{"compound": "Cu₂SeS₃", "space_group": "Pm", "method": "r²SCAN+rVV10", "cell volume per atom [Å³/atom]": 16.9}
{"compound": "NaCuSnTe₂ (sodium copper tin telluride)", "space_group": "P4/nmm", "method": "r²SCAN+rVV10", "cell volume per atom [Å³/atom]": 26.3}
{"compound": "intermetallic Sc₅NiPb₃", "space_group": "P6₃/mcm", "method": "r2SCAN meta-GGA", "cell volume per atom [Å³/atom]": 22.3}
{"compound": "La₄Fe₃O₁₂ (lanthanum iron oxide)", "space_group": "P2/m", "method": "r²SCAN+U", "cell volume per atom [Å³/atom]": 12.4}
{"compound": "LiVSi₂O₆ pyroxene", "expt.": "volume 10.33 Å³/atom (293 K, diffraction)", "method": "DFT (PBE)", "cell volume per atom [Å³/atom]": 10.7}
{"compound": "Rb₂TlLuF₆ (rubidium thallium lutetium fluoride)", "space_group": "P2₁", "method": "HSE06 hybrid DFT", "cell volume per atom [Å³/atom]": 21.8}
{"compound": "Mn₂OF₂", "space_group": "Pna2₁", "method": "r²SCAN+U", "cell volume per atom [Å³/atom]": 12.4}
{"compound": "Li2MnNi4Ga3", "space_group": "R-3m", "method": "r2SCAN meta-GGA", "cell volume per atom [Å³/atom]": 12.0}
{"compound": "NaVF6", "space_group": "R-3", "system": "no spin", "method": "r²SCAN+U", "cell volume per atom [Å³/atom]": 14.2}
{"compound": "KOs₂O₆ (potassium osmium oxide)", "space_group": "P6₃/mmc", "expt.": "KOs2O6 (Fd-3m): volume 14.25 Å³/atom (diffraction)", "method": "DFT (PBE)", "cell volume per atom [Å³/atom]": 14.5}
{"compound": "Na₃Mn₃BiP₂ (sodium manganese bismuth phosphide)", "space_group": "C2/m", "method": "r²SCAN+rVV10", "cell volume per atom [Å³/atom]": 20.9}
{"compound": "NaC8", "space_group": "P2/m", "method": "r²SCAN+rVV10", "cell volume per atom [Å³/atom]": 10.8}